First-principles data

DFT (r2SCAN) run on hexagonal TaC (P-6m2), same cell size and shape as WC finished: density of states within about 0.2 eV of the Fermi level = 0.664 states/eV per atom, mean Fermi velocity = 4.427 10⁵ m/s
revPBE run on Ag, -0.75% biaxial strain parallel to (001) (remark: doubtful) finished: density of states within about 0.2 eV of the Fermi level = 0.272 states/eV per atom
AM05 run on rock-salt NbC finished: density of states within about 0.2 eV of the Fermi level = 0.363 states/eV per atom, mean Fermi velocity = 8.096 10⁵ m/s, Drude plasma energy (mean over directions) = 7.483 eV, resistivity times mean free path, ρλ (mean over directions) = 7.142 10⁻¹⁶ Ω m²
PW91 run on rock-salt ZrC (Fm-3m) finished: density of states within about 0.2 eV of the Fermi level = 0.151 states/eV per atom, mean Fermi velocity = 5.620 10⁵ m/s
DFT (PBEsol) run on Mo2CGe (P-6m2) finished: density of states within about 0.2 eV of the Fermi level = 0.411 states/eV per atom, mean Fermi velocity = 4.417 10⁵ m/s, shear modulus (Hill average) = 152.1 GPa, Young's modulus (Hill average) = 382.6 GPa, elastic constant C11 = 408.3 GPa, elastic constant C12 = 169.8 GPa
DFT (PBEsol) run on diamond cubic Sn, +3% biaxial strain parallel to (001) finished: density of states within about 0.2 eV of the Fermi level = 0.097 states/eV per atom, shear modulus (Hill average) = 20.84 GPa, Young's modulus (Hill average) = 52.59 GPa, energy relative to the unstrained cell = 10.07 meV/atom, mean in-plane stress, positive in tension = 1.659 GPa, Poisson's ratio (Hill average) = 0.262 [lab value: unstrained Sn (I41/amd): shear modulus = 20.8 GPa (polycrystal, rolled), Poisson's ratio = 0.36; unstrained Sn (β, I41/amd): Young's modulus = 54 GPa]
DFT (PBE) run on tetragonal NiLuBC (P4/nmm) finished: density of states within about 0.2 eV of the Fermi level = 0.193 states/eV per atom
DFT (r2SCAN) run on trigonal MoWCSi (P3m1) finished: density of states within about 0.2 eV of the Fermi level = 0.313 states/eV per atom, mean Fermi velocity = 4.602 10⁵ m/s, Drude plasma energy (mean over directions) = 3.926 eV, Drude plasma energy (in the basal plane) = 3.389 eV, Drude plasma energy (along c) = 4.824 eV, resistivity times mean free path, ρλ (mean over directions) = 16.27 10⁻¹⁶ Ω m²
DFT-LDA run on D019 SnTi3 finished: density of states within about 0.2 eV of the Fermi level = 1.018 states/eV per atom
DFT (PBEsol) run on TaHfC2 (P4/mmm), on the lattice of TaNbC2 finished: density of states within about 0.2 eV of the Fermi level = 0.258 states/eV per atom, mean Fermi velocity = 8.130 10⁵ m/s, Drude plasma energy (mean over directions) = 6.773 eV, Drude plasma energy (in the basal plane) = 6.657 eV, Drude plasma energy (along c) = 6.998 eV, resistivity times mean free path, ρλ (mean over directions) = 9.346 10⁻¹⁶ Ω m²
DFT (r2SCAN) run on anti-CdI2-type Ta2C finished: density of states within about 0.2 eV of the Fermi level = 0.226 states/eV per atom
DFT (PBEsol) run on CsCl-type OsTi finished: density of states within about 0.2 eV of the Fermi level = 0.214 states/eV per atom, shear modulus (Hill average) = 142.0 GPa, Young's modulus (Hill average) = 361.9 GPa, elastic constant C11 = 492.1 GPa, elastic constant C12 = 154.7 GPa, elastic constant C44 = 126.6 GPa
DFT (PBE) run on rock-salt HfN (Fm-3m) finished: density of states within about 0.2 eV of the Fermi level = 0.313 states/eV per atom, mean Fermi velocity = 10.63 10⁵ m/s
DFT (PBE) run on tetragonal Sn3Cu (P4/mmm) finished: density of states within about 0.2 eV of the Fermi level = 0.448 states/eV per atom
DFT (PBE) run on trigonal MoTaC2 (P-3m1) finished: density of states within about 0.2 eV of the Fermi level = 0.586 states/eV per atom, mean Fermi velocity = 3.788 10⁵ m/s
DFT (r2SCAN) run on L21 AlPd2Sc, same cell size and shape as ScPd2Ga finished: density of states within about 0.2 eV of the Fermi level = 0.446 states/eV per atom, mean Fermi velocity = 6.733 10⁵ m/s